First-principles data

According to DFT (PBE), Pb incorporated on the Sc sublattice in monoclinic ScB₃O₆ in C2, No. 5 (1-in-4 replacement) has an energy of substitution of 7.06 eV.
When LaZn (Pm-3m) is measured, the volume is 26.37 Å³/atom (diffraction). According to DFT (PBE), CsCl-type LaZn has an average volume per atom of 26.7 Å^3/atom.
At the HSEsol level, orthorhombic GeSiO₄ in Pmmm, No. 47 shows a computed width of the largest electronic gap close to E_F of 4.947 eV and a computed energy of the lowest unoccupied state relative to the highest occupied state of 4.947 eV.
As measured, the (001) surface of MgO (Fm-3m) has a surface energy of 1.2 J/m² ((001) face, extrapolated to 0 K). According to vdW-DF-cx, B1 magnesium monoxide (001) (8.4 Å slab) has a surface energy γ of 1.28 J/m².
According to DFT (PBE), the (100) surface of CaFe2PAs in I4mm (3.9 Å film) (remark: doubtful) has an E_vac − E_VBM of 4.71 eV.
According to DFT (PBE), a film, in (111) orientation, of calcium dichloride (CaCl₂) (approx. thickness 8 Å, F instead of the outermost Cl) has an E_vac − E_CBM of 1.58 eV.
According to DFT (PBEsol), orthorhombic ZrTiSi₄ (010) in Pmmn, No. 59 (7.2 Å slab) has a work function Φ of 4.26 eV.
At the PET-OMat-S (machine-learned potential) level, monoclinic Li₄CuFeCl₈ in C2/m, No. 12 shows an isotropic shear modulus μ (Hill approximation) of 18.87 GPa and a Young's modulus (Voigt–Reuss–Hill average) of 47.05 GPa.